| Crystal | Symmetry | Case | Functional | Remark | Maximum zone-center phonon frequency (no LO-TO splitting) [cm-1] | observed |
|---|---|---|---|---|---|---|
| palladium nickel silicide PdNiSi2 | No. 11 | - | SevenNet-l3i5 (machine-learned potential) | without LO-TO splitting | 364 | - |
| lead titanium tin oxide Pb2TiSnO6 | No. 99 | - | rVV10 | without LO-TO splitting | 787 | - |
| rutile titanium dioxide | No. 136 | - | MACE-MPA-0 (machine-learned potential) | without LO-TO splitting | 761 | highest zone-centre phonon = 826 cm⁻¹ (rutile, single crystal, B2g mode) |
| β-tin | No. 141 | under biaxial strain of +2% in the (001) plane | PW91 | without LO-TO splitting | 101 | unstrained Sn (β-Sn, I41/amd): highest zone-centre phonon = 132.5 cm⁻¹ (Γ5 mode, neutron scattering) |
| YTaO4 | P21 | - | GGA-PBEsol | without LO-TO splitting | 782 | YTaO4 (M fergusonite (monoclinic)): highest zone-centre phonon = 825 cm⁻¹ (Raman-active modes only, Raman spectroscopy) |
| wurtzite CdS | P63mc | -2.4% biaxial strain in the (0001) plane | GGA-PBE | without LO-TO splitting | 291 | CdS (F-43m): highest zone-centre phonon = 246 cm⁻¹ (film, 4.1 nm, 100 K, in situ resonant Raman) |
| Pt-In compound PtIn2 | No. 225 | - | DFT-LDA | without LO-TO splitting | 145 | - |
| In2AlN2Sb | Imm2 | - | PET-OMat-S (machine-learned potential) | without LO-TO splitting | 633 | - |
| tungsten molybdenum sulfide WMoS4 | - | ultrathin sheet | GGA-PBEsol | without LO-TO splitting | 460 | - |
| indium aluminum oxide In3AlO6 | No. 146 | - | MACE-MPA-0+D3(BJ) (machine-learned potential) | without LO-TO splitting | 626 | - |
| magnesium zinc oxide Mg3ZnO4 | No. 166 | uniaxially strained by +1% along [11-20], zero transverse strain | rigid-ion Morse (force field) | without LO-TO splitting | 708 | - |
| CdZnS2 | P-4m2 | - | DFT-LDA | without LO-TO splitting | 317 | - |
| SrCaAsBr | No. 123 | - | GGA-PBE | without LO-TO splitting | 168 | - |
| yttrium gallium nitride Y2GaN3 | No. 156 | - | SevenNet-l3i5 (machine-learned potential) | without LO-TO splitting | 606 | - |
| Ni8PI | No. 81 | - | PET-OMat-S (machine-learned potential) | without LO-TO splitting | 438 | - |
| tantalum niobium nitride TaNb3N4 | No. 187 | - | MACE-MPA-0 (machine-learned potential) | without LO-TO splitting | 624 | - |
| Ga2CS | No. 160 | uniaxial strain ε = -1% along [0001] | GGA-PBEsol | without LO-TO splitting | 646 | - |
| Na2Mg2CS | No. 99 | - | GGA-PBEsol | without LO-TO splitting | 495 | - |
| Li-Pd-Zn compound LiPd2Zn | No. 225 | - | PET-OMAD-S (machine-learned potential) | without LO-TO splitting | 398 | - |
| Mn5Pt3Ni2 | P4/mmm | - | PET-OMat-S (machine-learned potential) | without LO-TO splitting | 245 | - |
| Zn4S3Se | No. 156 | at 1.5 gigapascals | Stillinger-Weber (force field) | without LO-TO splitting | 473 | - |
| NbSiC2 | No. 186 | at 5 gigapascals | GGA-PBEsol | without LO-TO splitting | 731 | - |
| Ir-Co compound IrCo3 | No. 221 | - | PET-OMat-S (machine-learned potential) | without LO-TO splitting | 205 | - |
| Sb2Se2Te | No. 160 | under biaxial strain of -1.5% in the (0001) plane | PET-MAD-S 1.6+D3(BJ) (machine-learned potential) | without LO-TO splitting | 199 | - |